Simulation summary

L12 CrPd$_{3}$
functional: HSE
remark: doubtful
volume: 15.0 Å³ per atom

C$_{2}$H$_{2}$N$_{6}$O$_{4}$ in P2$_{1}$/c
functional: DFT-LDA
volume: 9.9 Å³ per atom
measured: volume = 11.47 Å³/atom (293 K, diffraction)

ZnIn$_{4}$P$_{4}$Se in R3m, +0.8% biaxial strain in the (0001) plane
functional: GGA-PBEsol
volume: 25.2 Å³ per atom

SnCl$_{3}$Br in Pmn2$_{1}$, at 0.5 GPa
functional: r2SCAN+D3(BJ)
volume: 30.6 Å³ per atom